First-principles data

| formula | space group | case | functional | remark | result | observed |
|---|---|---|---|---|---|---|
| KInO2 | P63/mmc | -1% biaxial strain in the (11-20) plane | MACE-MPA-0 (machine-learned potential) | - | V/N 15 Å³/atom | - |
| Li6BiSb | P4/mmm | - | SCAN | doubtful: it includes the strain energy of another functional's geometry | enthalpy of mixing ΔH$_{mix}$ from the Fm$\bar{3}$m end members Li$_{3}$Sb and Li$_{3}$Bi 2.644 meV/atom | - |
| KO$_{4}$Rb$_{2}$Tc | I$\bar{4}$ | - | r2SCAN+D3(BJ)-ATM | - | V/N 20 Å³/atom | - |
| γ-Ge$_{3}$N$_{4}$ | - | - | MACE-MPA-0 (machine-learned potential) | - | V/N 10 Å³/atom | - |
| GdKPo$_{2}$ | P6$_{3}$/mmc | - | PBEsol+SOC | - | maximum spin magnetic moment on a single atom 6.695 Bohr magnetons; maximum absolute m$_{orb}$ over all atomic sites 0.172 Bohr magnetons | - |
| B1 CdS | - | +3% strain applied along the [001] axis | PBEsol+D3(BJ) | - | computed E$_{gap}$ 0.0 eV | unstrained CdS (hexagonal (greenockite)): band gap = 2.42 eV (direct) |
| NiO | R$\bar{3}$m | - | DFT-LDA | - | V/N 8 Å³/atom | NiO (Fm-3m): volume = 9.11 Å³/atom (diffraction) |
| K2BeO2 | I4/mmm | - | MACE-MPA-0 (machine-learned potential) | without LO-TO splitting | highest Γ-point phonon frequency 1424 cm⁻¹ | - |
| As$_{2}$TiZr | P$\bar{6}$m2 | - | MS-PBEl | - | V/N 19 Å³/atom | - |
| Mg5Se2Te3 | R3m | - | r2SCAN meta-GGA | - | electron effective mass 0.23 m_0 | - |
| O$_{2}$SSc$_{2}$ | P$\bar{3}$m1 | ε = -4.5% along [0001], all other strain components zero | GGA-PBEsol | - | computed E$_{gap}$ 2.2 eV | - |
| AsGaO$_{2}$S | P4mm | - | GGA-PBEsol | - | lowest zone-center optical phonon frequency (negative if imaginary) -174.8 cm⁻¹; average ε$_{∞}$ 8.977; direction-averaged n(0) 2.996; linear birefringence (e-ray index minus o-ray index) -0.615 | - |
| GaInTe$_{2}$ | I4/mcm | -1% strain applied along the [100] axis | HSE06 hybrid DFT | - | V/N 31 Å³/atom | - |
| C$_{4}$Mo$_{3}$Zr$_{3}$ | C2 | - | r2SCAN meta-GGA | - | ΔE$_{f}$ -0.5 eV per atom | - |
| Na3YP2O8 | C2/m | - | r2SCAN+D3(BJ)-ATM | doubtful: it includes the strain energy of another functional's geometry | ΔE$_{f}$ -2.8 eV per atom | - |
| Co$_{5}$MnNi$_{2}$ | I4/mmm | - | HSE06 hybrid DFT | - | computed E$_{gap}$ 0.0 eV | - |